{"compound": "PuZn2", "space_group": "Fd-3m", "method": "LDA", "magnetic moment [μB/atom]": 1.77}
{"compound": "BiV2F9 (bismuth vanadium fluoride)", "space_group": "P321", "method": "PBEsol", "magnetic moment [μB/atom]": 0.33}
{"compound": "U3Os2NiAl3 intermetallic", "space_group": "P-62m", "method": "r2SCAN", "magnetic moment [μB/atom]": 0.65}
{"compound": "Ti3Au5 intermetallic", "space_group": "P4/mmm", "method": "LDA", "magnetic moment [μB/atom]": 0.00}
{"compound": "Mn2AlB2 MAB phase", "system": "[001] axis strained uniaxially by -1%", "method": "HISS", "remark": "doubtful: the run may have ended in a false, metastable or unconverged electronic or spin state", "magnetic moment [μB/atom]": 0.32}
{"compound": "TiCo", "space_group": "Pm-3m", "system": "-2.4% uniaxial strain along [111]", "method": "PBEsol", "remark": "doubtful", "magnetic moment [μB/atom]": 0.33}
{"compound": "wolframite-type NiMoO4", "space_group": "P2/c", "method": "AM05", "magnetic moment [μB/atom]": 0.33}
{"compound": "Cr3MnSe8", "space_group": "R-3m", "system": "-1.5% biaxial strain in the (0001) plane", "method": "HSE06", "magnetic moment [μB/atom]": 0.84}
{"compound": "Mn2FeNi2CoAl2", "space_group": "P-4m2", "system": "lattice fixed to that of Mn2FeIr2CoAl2", "method": "TM", "magnetic moment [μB/atom]": 1.12}
{"compound": "Ti5NbFe6", "space_group": "Immm", "method": "PBEsol", "magnetic moment [μB/atom]": 0.03}
{"compound": "Co5Pd intermetallic", "space_group": "P4/mmm", "system": "(110) plane strained biaxially by +3%", "method": "PBEsol", "magnetic moment [μB/atom]": 1.43}
{"compound": "C16H24Br4CuN2", "space_group": "C2", "system": "lattice fixed to that of C16H24Cl4CuN2", "method": "rVV10", "magnetic moment [μB/atom]": 0.02}
{"compound": "rutile NiF2", "method": "mTASK", "magnetic moment [μB/atom]": 0.00}
{"compound": "MnCo2Al5 intermetallic", "space_group": "I4/mmm", "method": "r2SCAN", "magnetic moment [μB/atom]": 0.20}
{"compound": "trippkeite CuAs2O4", "system": "(110) plane strained biaxially by +1.5%, remaining dimensions unchanged", "method": "r2SCAN+D3(BJ)", "magnetic moment [μB/atom]": 0.14, "lab value": "unstrained CuAs2O4 (tetragonal trippkeite (schafarzikite type), P42/mbc): saturation moment per atom = 0.15 μB (1.85 K, SQUID magnetization)"}
{"compound": "Fe9Al2Ga intermetallic", "space_group": "P-3m1", "method": "HISS", "magnetic moment [μB/atom]": 2.08}